DFT results

Calculations on Ca2CuZn (P63/mmc) with DFT (PBEsol) yield an electrical resistivity due to phonon scattering at 300 K along the least resistive direction of 11.50 uOhm cm, a ρ_max/ρ_min over crystal directions of 1.20, a Ziman resistivity ρe-ph at T = 77 K of 2.40 uOhm cm, a temperature coefficient of the phonon-limited resistivity at 300 K of 0.35 % per K, a Drude scattering time τ at 300 K of 16.4 fs and an unscreened plasma energy ħω_p calculated with the PBEsol functional of 4.95 eV.
Calculations on Ag3Ir(CN)6 (silver hexacyanoiridate(III)) (Cm) (ISPIN = 1) with DFT (r2SCAN) yield a formation energy of 0.3 eV/atom.
Calculations on Nb2NClF6 (Pma2) with r2SCAN+D4 yield a magnetization M of 0.0 μ_B/atom.
Calculations on InTaS2 (P-6m2) with DFT (r2SCAN) yield a smallest unscreened plasma frequency for any polarisation direction of 2.86 eV, a plasma frequency maximized over polarization directions of 4.04 eV, a r.m.s. velocity on the Fermi surface of 5.67 10⁵ m/s, a ρλ product of 21.9 10⁻¹⁶ Ω m², a best-axis resistivity scaling figure of merit ρ0 × λ of 18.1 10⁻¹⁶ Ω m² and a ρ0λ along the worst transport axis of 38.0 10⁻¹⁶ Ω m².
With DFT (r2SCAN), we obtain for orthorhombic stannous selenide (Pnma) a conduction-band density of states effective mass of 0.45 m0, an electron effective mass in the lightest direction of 0.16 m0, a maximum directional electron effective mass of 0.22 m0, an energy separation to the next conduction band at the CBM of 0.77 eV, a hole density-of-states effective mass of 0.57 m0 and a minimum eigenvalue of the hole effective-mass tensor of 0.19 m0. In the lab, it shows a hole mass of 0.15 m_e (orthorhombic, density-of-states).
With DFT (r2SCAN), we obtain for BiPaO4 (Pnna) a calculated band gap of 3.5 eV.
With DFT (r2SCAN), we obtain for Rb2Cd(CO3)2 (R-3m) a formation energy of -1.7 eV/atom.
Calculations on Na2TmTl5 (P4/mmm) with DFT (r2SCAN) yield a calculated density of 9.34 g cm⁻³, a signed distance to the hull of all other phases (positive above) of 44 meV/atom and a density of states at the Fermi level of 0.44 per eV per atom.
With r2SCAN+rVV10, we obtain for stannite Cu2MnSnS4 (I-42m) a calculated density of 4.44 g cm⁻³, a signed distance to the hull of all other phases (positive above) of 10 meV/atom and an E_coh of 4.04 eV/atom. As measured, Cu2MnSnS4 (I-42m) has a density of 4.343 g/cm³ (tetragonal, X-ray density).
With DFT (r2SCAN), we obtain for PtBe (P4/mmm) an intrinsic resistivity at 300 K of 6 uOhm cm.
Calculations on YbAg5 (F-43m) with DFT (r2SCAN) yield a calculated band gap of 0.0 eV.
Calculations on SrS3 (strontium trisulfide) (P4bm) with DFT (r2SCAN) yield a volume of 23 Å^3/atom.
With G0W0@r2SCAN, we obtain for NaAlSe2 (I4/mcm) a smallest direct quasiparticle gap from G0W0 on top of r2SCAN of 4.31 eV and a difference between the direct and fundamental band gaps (G0W0 from r2SCAN) of 0.30 eV.
With DFT (r2SCAN), we obtain for GeS2 (germanium disulphide) (Pbam) a calculated density of 3.09 g cm⁻³, a signed distance to the hull of all other phases (positive above) of 42 meV/atom and an E_coh of 3.62 eV/atom. Experiment gives GeS2 (orthorhombic, Fdd2) a density of 3.01 g/cm³. Experiment gives GeS2 (phase not stated) a cohesive energy of 3.63 eV per atom (heats of formation).
With hybrid DFT (HSE06), we obtain for KBiS2 (R-3m) a magnetization M of 0.0 μ_B/atom.
Calculations on LiSrGaH6 (P-31c) with r2SCAN+rVV10 yield a calculated band gap of 1.8 eV.
With vdW-DF3-opt2, we obtain for Cs2AgCl4 (I4/mmm) a magnetization M of 0.0 μ_B/atom.
Calculations on elpasolite K2NaScF6 (Fm-3m) with HSE06+D3 yield a volume of 15 Å^3/atom. In the lab, it shows a volume of 15.20 Å³/atom (diffraction).
With time-dependent r2SCAN, we obtain for Nb3Ru5B2 (P4/mbm) a main peak position of the TDDFT energy-loss function of 25.5 eV.
With an independent-particle absorption spectrum (r2SCAN+rVV10, shifted to HSE06's gap), we obtain for ThCl4 (thorium chloride) (I4_1/a) a birefringence at 589 nm of 0.058, a 589 nm refractive index of 1.96 and a calculated energy of the absorption threshold above the fundamental gap of 0.12 eV.
With DFT (r2SCAN), we obtain for Sr2SnGeO6 (I4/m) an ε∞ (r2SCAN) of 4.09.
With DFT (PBEsol), we obtain for SmVO4 (I41/a) a low-frequency dielectric constant of 16. As measured, SmVO4 (I41/amd) has a static permittivity of 11.7 (polycrystal, 96% dense, microwave dielectric measurement).
With r2SCAN+rVV10, we obtain for TlPbBi (P3m1) a formation energy of 0.0 eV/atom.
With hybrid DFT (HSE06), we obtain for CsZn4P3 (P4/mmm) a calculated band gap of 0.9 eV.
Calculations on RbNaTiO3 (C2/c) with DFT (r2SCAN) yield a calculated density of 3.80 g cm⁻³, a signed distance to the hull of all other phases (positive above) of -23 meV/atom and an E_coh of 5.17 eV/atom.
Calculations on Nb5Ga13 (Cmmm) with DFT (r2SCAN) yield a calculated density of 7.96 g cm⁻³, a signed distance to the hull of all other phases (positive above) of -5 meV/atom, an E_coh of 4.20 eV/atom and a density of states at the Fermi level of 0.29 per eV per atom.
Calculations on TaNiGe (Pnma) with DFT (r2SCAN) yield a magnetization M of 0.0 μ_B/atom.
Calculations on Na3VSe3S (R3c) with r2SCAN+rVV10 yield a calculated band gap of 0.9 eV.
Calculations on SrMnZnAs2 (P3m1) with DFT (r2SCAN) yield a maximum magnetic moment on an individual atom of 4.10 μ_B, a magnetization of 0.00 T and an E(lowest non-FM order) − E(FM) of -125 meV per magnetic atom.
With r2SCAN+rVV10, we obtain for Sr2HgO2I2 (C2/m) a calculated density of 6.09 g cm⁻³, a signed distance to the hull of all other phases (positive above) of -82 meV/atom and an E_coh of 3.90 eV/atom.
With DFT (r2SCAN), we obtain for CuIn (P6/mmm) a calculated density of 8.07 g cm⁻³, a signed distance to the hull of all other phases (positive above) of -1 meV/atom, an E_coh of 3.21 eV/atom and a density of states at the Fermi level of 0.32 per eV per atom.
With r2SCAN+rVV10, we obtain for TaO2(ClO2) (C2) a formation energy of -1.6 eV/atom.